When GeS (Pnma) is measured, the smallest direct gap is 1.7 eV (single crystal, 20 K, photoreflectance). According to rev-vdW-DF2, orthorhombic GeS (Pnma, No. 62) has a calculated minimum direct energy gap of 1.126 eV.
Experiment gives bulk PbO (massicot, Pbcm) a band gap of 2.8 eV. According to HSE06@PBE, a sheet of beta-PbO (Pbcm) (1 layer) has a calculated VBM–CBM gap of 3.75 eV.
According to PBE+D3(BJ), monoclinic MoReS2Se2 (Cm, No. 8) has an electronic density of states near the Fermi level (within about 0.2 eV) of 0.419 states/eV per atom.
At the HSE03 level, a silicon substitutional on phosphorus in hexagonal Li3P (P63/mmc, No. 194) (+2% biaxial strain in the (0001) plane, 1/18 doping) shows a calculated widest band gap in the vicinity of the Fermi level of 0.518 eV, a calculated energy separation between the highest filled and lowest empty states of 0.224 eV and a highest spin moment of any atom of 0.157 μ_B.
In experiments on unstrained La2O3 (P-3m1), the band gap is 5.5 eV (optical edge). At the PBEsol level, hexagonal La2O3 (P6/mmm, No. 191) ((0001) biaxial strain, ε_∥ = +2%) shows a calculated widest band gap in the vicinity of the Fermi level of 1.485 eV and a calculated energy separation between the highest filled and lowest empty states of 1.485 eV.
According to MS2, monoclinic Al4PAsSb2 (Cm, No. 8) (remark: doubtful: it includes the strain energy of another functional's geometry) has a ΔH_f of -0.38 eV/atom.
According to LDA, a (11-20) film of Li (approximately 8 Å thick, with Y on the outermost Li sites) has a WF of 3.22 eV.
According to PBE+D3(BJ), C substituting for N (site 6 of 6) in GaAl5N6 (Cm) (8.33% C) has a net spin magnetisation per cell of 0.929 μ_B and a highest spin moment of any atom of 0.172 μ_B.
At the r²SCAN level, the (110) facet of 3C-SiC (H-passivated thin film, t = 15.5 Å) (remark: doubtful: it includes the strain energy of another functional's geometry) shows a γ (relative to bulk and molecular H2) of -0.043 J/m^2.
At the r²SCAN level, orthorhombic CdHgMgZnSe4 (Aem2, No. 39) (remark: doubtful: it includes the strain energy of another functional's geometry) shows a mixing energy relative to CdHgZn2Se4 and CdHgMg2Se4 in the Pmm2 structure of 0.796 meV per atom.
According to r²SCAN, a neutral ytterbium vacancy in orthorhombic YbSi (Cmcm, No. 63) (cell size N_atoms = 32) has an electronic density of states near the Fermi level (within about 0.4 eV) of 0.270 states/eV per atom.
According to HSE06, a sheet of orthorhombic WMoO6 (Amm2, No. 38) (1-layer) has a calculated minimum direct energy gap of 1.856 eV.